formula	space group	system	theory	result	measured
Zn2FeO3	C2/c	-	PBE+U	enthalpy of formation -1.58 eV/atom	-
Hf2S3Se	P3m1	on the lattice of Mo2S3Se	r2SCAN+rVV10	theoretical energy gap 0.00 eV	-
Pd3Mn3AsP2	P-62m	-	PET-OMat-S (machine-learned potential)	mean atomic volume 14.9 Å³/atom	-
In2GaAlS6	P-6m2	-	PBEsol	unit cell dimension a 3.960 Å; c lattice constant 15.27 Å; ρ_calc 4.152 g/cm^3; mean distance to the closest neighbouring atom 2.433 Å; minimum first-shell distance around In 2.650 Å; maximum first-shell In–neighbour separation r_max 2.657 Å	-
Ti5CN4	I4/m	(001) in-plane biaxial strain of +0.8%	r²SCAN	unit cell dimension a 6.793 Å; c lattice constant 4.232 Å; ρ_calc 5.228 g/cm^3; mean distance to the closest neighbouring atom 2.115 Å; minimum first-shell distance around Ti 2.113 Å; maximum first-shell Ti–neighbour separation r_max 2.185 Å	-
AuNa4KSb2	R-3m	-	PBEsol	hole effective mass (harmonic mean over directions) 0.347 m_0	-
diiridium phosphide (Ir2P)	Fm-3m	-	r²SCAN	incompressibility 303 GPa	bulk modulus 306 GPa (cubic anti-fluorite (CaF2-type), 300 K, synchrotron powder XRD in diamond anvil cell)
Mn6Ho12Li	Im-3	-	PBE	unit cell dimension a 9.699 Å	-